ScAuSn (P63mc) by PBEsol -> volume 20.9 Å^3/atom [experimental value: ScAuSn (F-43m): volume 22.04 Å³/atom (diffraction)]
trigonal selenium, -2% biaxial strain in the (0001) plane by LDA (remark: doubtful: it relaxed to a cell whose proportions differ from the given one's by over 8%) -> volume 22.2 Å^3/atom [experimental value: unstrained Se (P3121): volume 27.26 Å³/atom (diffraction)]
Al2GaPO7 (Cm) by PBEsol -> volume 10.5 Å^3/atom
rock-salt magnesium selenide, at 4.5 GPa by PET-OMAD-S (machine-learned potential) -> volume 19.0 Å^3/atom
ordered ScP0.25As0.75 (Cmmm), +3% uniaxial strain along [010] by r2SCAN+SOC -> volume 20.5 Å^3/atom
Ag2Au2Al (C2/m) by optPBE-vdW (remark: doubtful: it relaxed to a cell whose proportions differ from the given one's by over 8%) -> volume 17.7 Å^3/atom
Y3Ir2Au (P4/mmm) by MS-PBEl -> volume 21.0 Å^3/atom
Sn2PbSi (C2) by HISS -> volume 31.4 Å^3/atom
magnesium selenate (Cmcm) by PBEsol -> volume 12.2 Å^3/atom
Al2NP (P3m1), +1% biaxial strain in the (0001) plane by PBEsol -> volume 15.2 Å^3/atom
Cd5ZnSeS3Te2 (Cm) by r2SCAN -> volume 28.0 Å^3/atom
ordered Mg0.5Zn0.5O (Pmmn) by r2SCAN -> volume 9.5 Å^3/atom